| crystal | symmetry | theory | result | expt. |
|---|---|---|---|---|
| tetragonal Ca₃UN₄ | I4/mmm | hybrid DFT (HSE06) | theoretical least direct gap 2.52 eV; theoretical band gap with spin-orbit coupling 2.16 eV; density 5.87 g/cm³; energy above competing phases -90 meV/atom | - |
| SnSe2 | Fd-3m | hybrid DFT (HSE06) | theoretical least direct gap 1.22 eV | SnSe2 (CdI2 type (C6), P-3m1): smallest direct gap 1.62 eV (direct transition, optical absorption) |
| Cu2Ga2TeSe3 | C2 | hybrid DFT (HSE06) | theoretical least direct gap 1.30 eV | - |
| CdV2O6 | Pbcn | HSEsol | theoretical least direct gap 3.85 eV; density 5.34 g/cm³; energy above competing phases 41 meV/atom | CdV2O6 (C2/m): density 4280 kg/m³ |
| WTeSe | P-3m1 | hybrid DFT (HSE06) | theoretical least direct gap 1.69 eV | - |
| orthorhombic In₂AlN₃ | Cmc2₁ | hybrid DFT (HSE06) | theoretical least direct gap 2.06 eV | - |
| Ba2HgO2Cl2 | C2/m | HSEsol | theoretical least direct gap 5.60 eV; density 5.72 g/cm³; energy above competing phases -50 meV/atom | - |
| 2H delafossite CuAlO₂ | - | r2SCAN0 | theoretical least direct gap 4.92 eV; density 5.21 g/cm³; energy above competing phases -27 meV/atom | CuAlO2 (rhombohedral, R-3m): density 5.104 g/cm³ (X-ray) |
| orthorhombic Li₃AgS₂ | Ibam | hybrid DFT (HSE06) | theoretical least direct gap 3.19 eV; density 3.09 g/cm³; energy above competing phases 10 meV/atom | - |
| fingerite (Cu₁₁V₆O₂₆) | - | r2SCAN+U | theoretical least direct gap 1.86 eV | - |
| cubic Y₃InO₆ | Ia3̄ | hybrid DFT (HSE06) | theoretical least direct gap 4.06 eV; theoretical band gap with spin-orbit coupling 3.99 eV | Y1.5In0.5O3 (alloy, Ia-3): band gap 4.7 eV (film, UV-vis transmission) |
| orthorhombic BaCaPb | Pnma | hybrid DFT (HSE06) | theoretical least direct gap 0.64 eV | - |
| CsP3O8 | P-3 | hybrid DFT (HSE06) | theoretical least direct gap 7.42 eV | - |
| beta-HgS | - | hybrid DFT (HSE06) | theoretical least direct gap 0.36 eV; density 7.43 g/cm³ | density 7.73 g/cm³ (cubic, black, 293 K); HgS (F-43m): optical gap 0.54 eV (film, absorption edge from transmission and reflection) |
| Fe2SiSe4 | Pnma | hybrid DFT (HSE06) | theoretical least direct gap 1.84 eV; theoretical band gap with spin-orbit coupling 1.84 eV | band gap 0.66 eV (olivine-type orthorhombic, diffuse reflectance spectroscopy) |
| In2Ti2O7 | C2/m | r2SCANh | theoretical least direct gap 4.70 eV; theoretical band gap with spin-orbit coupling 4.70 eV; density 4.86 g/cm³; energy above competing phases 32 meV/atom | - |
| monoclinic TiW₂O₈ | C2/c | hybrid DFT (HSE06) | theoretical least direct gap 4.01 eV; theoretical band gap with spin-orbit coupling 3.87 eV | - |
| tetragonal AgIn₃As₂S₂ | P4̄m2 | r2SCAN+rVV10 | theoretical least direct gap 0.18 eV | - |
| Mg2Si2As3P | C2 | hybrid DFT (HSE06) | theoretical least direct gap 1.84 eV; theoretical band gap with spin-orbit coupling 1.80 eV; density 3.29 g/cm³; energy above competing phases 3 meV/atom | - |
| MgSiAsP | I212121 | r2SCANh | theoretical least direct gap 2.01 eV; theoretical band gap with spin-orbit coupling 1.99 eV; density 2.99 g/cm³; energy above competing phases 5 meV/atom | - |
| BaMg2UN4 | Fmm2 | hybrid DFT (HSE06) | theoretical least direct gap 2.44 eV | - |
| monoclinic YScO₂(O₂) | Cm | hybrid DFT (HSE06) | theoretical least direct gap 5.60 eV; theoretical band gap with spin-orbit coupling 5.47 eV | - |
| cuspidine-type La₄Ga₂O₉ | - | hybrid DFT (HSE06) | theoretical least direct gap 5.33 eV | - |
| triclinic ordered ReSe₀.₅S₁.₅ | P1̄ | hybrid DFT (HSE06) | theoretical least direct gap 1.69 eV | - |